First-principles data

DFT-r2SCAN run on Ga2In2BAs5 (space group R3m), ε_biax = -4.5% in the (0001) plane finished: lattice constant a = 3.841 Å, lattice constant c = 50.90 Å, density = 5.780 g/cm³, mean distance to the nearest neighbour = 2.345 Å, shortest distance from As to its first shell of neighbours = 2.055 Å, longest distance from As to its first shell of neighbours = 2.627 Å
r²SCAN+D3(BJ) run on InScSeTe2 (space group R-3m), R-3m chemical order, 0% hetero-pairs finished: lattice constant a = 4.063 Å, lattice constant c = 59.79 Å, density = 5.758 g/cm³, mean distance to the nearest neighbour = 2.851 Å
DFT-r2SCAN run on PdCo3GeSi3 (space group R3), at 20 GPa finished: lattice constant a = 6.208 Å, lattice constant c = 7.809 Å, density = 8.413 g/cm³, mean distance to the nearest neighbour = 2.298 Å, shortest distance from Pd to its first shell of neighbours = 2.371 Å, longest distance from Pd to its first shell of neighbours = 2.745 Å
DFT-r2SCAN run on Au2Nb3 (space group I4/mmm) finished: lattice constant a = 3.400 Å, lattice constant c = 15.28 Å, density = 12.64 g/cm³, mean distance to the nearest neighbour = 2.843 Å, shortest distance from Au to its first shell of neighbours = 2.841 Å, longest distance from Au to its first shell of neighbours = 3.400 Å [expt.: a = 3.38, c = 15.18 Å (diffraction)]
DFT-PBEsol run on AlInCu2O4 (space group P2/m), under an applied pressure of 1.5 GPa finished: lattice constant a = 5.388 Å, lattice constant b = 3.046 Å, lattice constant c = 5.960 Å, density = 5.939 g/cm³, mean distance to the nearest neighbour = 1.879 Å, shortest distance from O to its first shell of neighbours = 1.826 Å
DFT-r2SCAN run on Al6NiPtTi4 (space group Imm2) finished: lattice constant a = 3.887 Å, lattice constant b = 3.906 Å, lattice constant c = 23.79 Å, density = 5.583 g/cm³, mean distance to the nearest neighbour = 2.720 Å, shortest distance from Ti to its first shell of neighbours = 2.690 Å
DFT-PBEsol run on AgGaGeSe4 (space group I-4) finished: lattice constant a = 5.681 Å, lattice constant c = 10.59 Å, density = 5.498 g/cm³, mean distance to the nearest neighbour = 2.429 Å [expt.: AgGaGeSe4 (tetragonal, I-42d): density = 5.389 g/cm³ (calculated from X-ray cell)]
DFT-PBEsol run on NiRh2S4 (space group Fd-3m) finished: lattice constant a = 9.580 Å, density = 5.934 g/cm³, mean distance to the nearest neighbour = 2.211 Å [expt.: a = 9.64 Å (spinel, impure sample)]
HSE06+D3 run on C2H6Hg (space group P21/c) finished: lattice constant a = 7.407 Å, lattice constant b = 7.862 Å, lattice constant c = 7.907 Å, density = 3.783 g/cm³, mean distance to the nearest neighbour = 1.204 Å, β of the conventional cell = 118.4 °
DFT-r2SCAN run on IrSr6O (space group P-31m), -0.8% [0001] uniaxial strain finished: lattice constant a = 7.239 Å, lattice constant c = 7.060 Å, density = 3.804 g/cm³, mean distance to the nearest neighbour = 2.702 Å, shortest distance from Ir to its first shell of neighbours = 2.859 Å, longest distance from Ir to its first shell of neighbours = 2.859 Å
DFT-r2SCAN run on MgZn2O3 (space group P3m1), +2.4% uniaxial strain along [11-20] finished: lattice constant a = 3.245 Å, lattice constant c = 15.37 Å, density = 4.732 g/cm³, mean distance to the nearest neighbour = 1.974 Å, shortest distance from Mg to its first shell of neighbours = 1.962 Å, longest distance from Mg to its first shell of neighbours = 1.985 Å
DFT-r2SCAN run on TiB (space group Pnma), +3% uniaxial strain along [100] finished: lattice constant a = 6.287 Å, lattice constant b = 3.036 Å, lattice constant c = 4.526 Å, density = 4.512 g/cm³, mean distance to the nearest neighbour = 2.087 Å, shortest distance from B to its first shell of neighbours = 1.809 Å [expt.: TiB (Pnma): a = 6.14, b = 3.06, c = 4.57 Å (polycrystal, Debye-Scherrer X-ray powder diffraction, on the paper's own axes); unstrained TiB (Pnma): density = 4.5 g/cm³]
DFT-r2SCAN run on Au3Ni4 (space group I4/mmm), spin-unpolarized finished: lattice constant a = 2.928 Å, lattice constant c = 22.00 Å, density = 14.54 g/cm³, mean distance to the nearest neighbour = 2.490 Å
HSE06+D3 run on TiZr3S8 (space group R-3m), under an applied pressure of 3 GPa finished: lattice constant a = 7.113 Å, lattice constant c = 17.11 Å, density = 3.842 g/cm³, mean distance to the nearest neighbour = 2.465 Å, shortest distance from Zr to its first shell of neighbours = 2.520 Å, longest distance from Zr to its first shell of neighbours = 2.534 Å
DFT-r2SCAN run on In4BAs3Sb2 (space group R3m) finished: lattice constant a = 4.265 Å, lattice constant c = 52.92 Å, density = 5.607 g/cm³, mean distance to the nearest neighbour = 2.550 Å, shortest distance from Sb to its first shell of neighbours = 2.284 Å, longest distance from Sb to its first shell of neighbours = 2.843 Å
DFT-r2SCAN run on Sc2W2BC2 (space group P1), -1.6% biaxial strain in the (001) plane finished: lattice constant a = 5.665 Å, lattice constant b = 6.278 Å, lattice constant c = 6.404 Å, density = 8.961 g/cm³, mean distance to the nearest neighbour = 2.131 Å, shortest distance from C to its first shell of neighbours = 2.012 Å
DFT-r2SCAN run on high-pressure clinoenstatite (MgSiO3), ε_biax = +1% in the (100) plane finished: lattice constant a = 9.369 Å, lattice constant b = 8.887 Å, lattice constant c = 5.037 Å, density = 3.264 g/cm³, mean distance to the nearest neighbour = 1.701 Å, shortest distance from Mg to its first shell of neighbours = 1.999 Å [expt.: unstrained MgSiO3 (enstatite, Pbca): density = 3190 kg/m³]
DFT-r2SCAN run on Al2Co4Si3Ge (space group Cm), under an applied pressure of 15 GPa finished: lattice constant a = 11.24 Å, lattice constant b = 3.819 Å, lattice constant c = 6.620 Å, density = 6.457 g/cm³, mean distance to the nearest neighbour = 2.245 Å, shortest distance from Ge to its first shell of neighbours = 2.241 Å
DFT-r2SCAN run on Cs2I3BrF2 (space group I4mm) finished: lattice constant a = 6.180 Å, lattice constant c = 15.91 Å, density = 4.179 g/cm³, mean distance to the nearest neighbour = 2.604 Å
DFT-PBEsol run on NiRu4Si5 (space group C2/m) finished: lattice constant a = 12.15 Å, lattice constant b = 4.109 Å, lattice constant c = 5.036 Å, density = 8.252 g/cm³, mean distance to the nearest neighbour = 2.476 Å, β of the conventional cell = 105.0 °
DFT-r2SCAN run on Sn3CuAgNi7 (space group Imm2) finished: lattice constant a = 4.192 Å, lattice constant b = 4.196 Å, lattice constant c = 18.21 Å, density = 9.727 g/cm³, mean distance to the nearest neighbour = 2.546 Å
DFT-r2SCAN run on NbRb2Br2I4 (space group C2/m), +1.5% [100] uniaxial strain finished: lattice constant a = 10.58 Å, lattice constant b = 11.74 Å, lattice constant c = 7.787 Å, density = 4.350 g/cm³, mean distance to the nearest neighbour = 2.915 Å, shortest distance from Nb to its first shell of neighbours = 2.550 Å
DFT-r2SCAN run on Si3C2Sn (space group P3m1), at 8 GPa finished: lattice constant a = 3.403 Å, lattice constant c = 17.27 Å, density = 4.353 g/cm³, mean distance to the nearest neighbour = 1.988 Å, shortest distance from C to its first shell of neighbours = 1.844 Å, longest distance from C to its first shell of neighbours = 2.177 Å
DFT-PBEsol run on Mg2MnSe3 (space group Imm2), at 1 GPa finished: lattice constant a = 4.156 Å, lattice constant b = 12.39 Å, lattice constant c = 5.831 Å, density = 3.765 g/cm³, mean distance to the nearest neighbour = 2.510 Å, shortest distance from Mn to its first shell of neighbours = 2.483 Å